How well do first-principles methods describe PrB4 (P4/mbm)?

### Lattice constant c
| source | value | notes |
|---|---|---|
| GGA-PBEsol | 4.037 Å | calculated |
| lab | 4.11 Å | tetragonal, UB4 type, X-ray diffraction |

### Density
| source | value | notes |
|---|---|---|
| r²SCAN | 5.57 g/cm³ | calculated |
| GGA-PBEsol | 5.99 g/cm³ | calculated |
| lab | 5.739 g/cm³ | X-ray density |

### Net moment
| source | value | notes |
|---|---|---|
| r2SCAN+SOC | 0.412 μB/atom | calculated |
| GGA-PBEsol | 0.376 μB/atom | calculated |
| HSE | 0.407 μB/atom | calculated |
| rMS-RPBEl | 0.405 μB/atom | calculated |
| lab | 0.42 μB | saturation moment per atom, magnetization |

### Lattice constant a
| source | value | notes |
|---|---|---|
| GGA-PBEsol | 7.113 Å | calculated |
| lab | 7.2 Å | tetragonal, UB4 type, X-ray diffraction |
| lab | 7.246 Å | UB4 type |
| lab | 7.241 Å | tetragonal MB4 type, single crystal, 298 K |
| lab | 7.235 Å | - |